Calculated properties

formula; symmetry; system; theory; remark; result; lab value
CsSrN9; #15; neutral nitrogen vacancy (site 3 of 5), 44 atoms per supercell, pure elements as reference; HSE; -; E_f 0.22 eV; -
Hf4O; Pm-3m; neutral O interstitial, 40-atom cell; r²SCAN+SOC; -; density of states within about 0.4 eV of the Fermi energy 0.615 states/eV per atom; -
VPt2Se6; #162; substitutional indium on the platinum site, 16.7% In doping; r²SCAN+D3(BJ); -; "density of states within about 0.4 eV of the Fermi energy 0.530 states/eV per atom; spin polarisation in the vicinity of the Fermi level 51.33 %; cell spin magnetic moment 4 μB; maximum spin magnetic moment on a single atom 1.678 μB"; -
Pd2ZnIn2(100) surface; #127; 6.9 Å thick film; r²SCAN; -; electron work function 4.33 eV; -
NiGaO3; -; (001) slab, t_film ≈ 9 Å, surface ∥ parent {0001}_hex, In replacing the outermost Ga; GGA-PBEsol; -; net spin moment 0.20 μB/atom; -
Ta4ZnGaC2; #187; -; GGA-PBEsol; without LO-TO splitting; highest-frequency Γ mode without LO–TO splitting 698 cm^-1; -
TiP2S6; #146; -; HSE06+D3; -; "lattice parameter along the a axis 5.997 angstrom; unit-cell edge length c 19.70 angstrom; mass density 2.453 g/cc; avg. NN distance r_NN 2.066 angstrom; average interlayer spacing 6.568 angstrom"; -
Zr2CuAs4; P-4m2; neutral As vacancy (site 2 of 3), 28-atom cell; r²SCAN+rVV10+SOC; -; density of states within about 0.4 eV of the Fermi energy 0.242 states/eV per atom; -
Ta8Ru(100) surface; #139; 9.7 Å thick film; PET-OMAD-S (machine-learned potential); -; surface energy γ 3.05 J/m^2; -
Fe5Si(010) surface; #65; 5.9 Å thick film; GGA-PBEsol; -; surface energy γ 3.14 J/m^2; -
ZrSnO4; #109; -; r²SCAN+rVV10; doubtful: it includes the strain energy of another functional's geometry; heat of formation -2.88 eV/atom; -
Mg6InGa5; #12; neutral magnesium vacancy (next to 6 Ga, 2 In and 4 Mg), 24 atoms per supercell, pure elements as reference; DFT-LDA; doubtful: it includes the strain energy of another functional's geometry; E_f 0.61 eV; -
NbSiSb(100) surface; #129; 9.1 Å thick film; HSE; -; density of states within about 0.2 eV of the Fermi energy 0.355 states/eV per atom; -
In2Pd4SnSbBi2; #8; -; optB88-vdW; -; V/N 23.8 Å³ per atom; -
Ba4SnF10(101) surface; #87; 10.3 Å thick film; r²SCAN; -; "avg. NN distance r_NN 2.413 angstrom; separation of the film's two opposite outermost atomic planes 10.21 angstrom; closest atom–atom distance 2.107 angstrom"; -
Y3Rh2Sn; -; (101) film, about 10 Å thick (on the ordered crystal's own axes), with Pt for the outermost Rh; GGA-PBEsol; -; density of states within about 0.2 eV of the Fermi energy 0.684 states/eV per atom; -
CaGa2Al2(100) surface; #129; 6.4 Å thick film; MGGAC; -; electron work function 4.15 eV; -
AgCu2MnSe4; #121; substitutional sulfur on the selenium site, 6.25% S doping; GGA-PBEsol; -; "density of states within about 0.4 eV of the Fermi energy 0.518 states/eV per atom; spin polarisation in the vicinity of the Fermi level 46.52 %; cell spin magnetic moment 8.21 μB; maximum spin magnetic moment on a single atom 2.614 μB"; -
Nb15In; #221; neutral interstitial nitrogen, 32-atom host supercell; SOGGA; -; density of states within about 0.4 eV of the Fermi energy 1.038 states/eV per atom; -
LaIr2Al3; #191; neutral native aluminum interstitial, 36-atom host supercell; vdW-DF; -; density of states within about 0.4 eV of the Fermi energy 0.536 states/eV per atom; -
Bi2Si2O7(110) surface; #12; 11.1 Å thick film; HSE; -; calculated energy gap 4.06 eV; -
BaYCuTe3; #63; -; r²SCAN; -; "lattice parameter along the a axis 4.437 angstrom; b 14.93 angstrom; unit-cell edge length c 11.43 angstrom"; a = 4.401, b = 14.706, c = 11.287 Å (diffraction, on the paper's own axes)
antimony oxysulfide; #36; -; rSCAN; -; electron band mass 0.27 mₑ; -
Mo5Ir4Ni; P4/mmm; -; HSE; -; density of states within about 0.2 eV of the Fermi energy 0.428 states/eV per atom; -
GeSi3; #156; neutral silicon vacancy (site 4 of 6), Ge-rich case, periodic cell with 32 atoms; OFR2; -; E_f 3.29 eV; -
CsRbBi2S4(100) surface; #5; 19.6 Å thick film; HSE; doubtful: it includes the strain energy of another functional's geometry; surface energy γ 0.20 J/m^2; -
SrNbIr; #129; substitutional tungsten on the niobium site, site fraction 1/8; r²SCAN+SOC; -; density of states within about 0.4 eV of the Fermi energy 0.741 states/eV per atom; -
HgZn3S3Se; #156; -; r²SCAN; -; heat of formation -0.74 eV/atom; -
NaLaC2O6; Pmc21; Si substituting for C (site 1 of 2), 1 in 8; HSE; doubtful: the cell isn't fully relaxed; "calculated widest DOS gap near the Fermi level E_F 6.415 eV; calculated energy of the lowest unoccupied state relative to the highest occupied state 6.415 eV"; -
InAl5As6; #6; -; PET-MAD-S 1.6 (machine-learned potential); -; "Hill shear modulus 36.74 GPa; polycrystalline Young's modulus (Hill) 92.84 GPa; maximum zone-centre phonon frequency ω_max of the modelled cell 377.4 cm^-1; Poisson's ratio from the Hill-averaged bulk and shear moduli 0.264; empirically estimated Vickers hardness 5.548 GPa; longitudinal sound velocity v_l (polycrystalline) 5.300 km/s"; -
Bi7SbO4S8; I4mm; -; rev-vdW-DF2; -; heat of formation -0.80 eV/atom; -
La8Ir3RhAu3; #166; neutral lanthanum vacancy (6-fold site), 30 atoms per supercell, pure elements as reference; BLYP; doubtful: it includes the strain energy of another functional's geometry; E_f 3.03 eV; -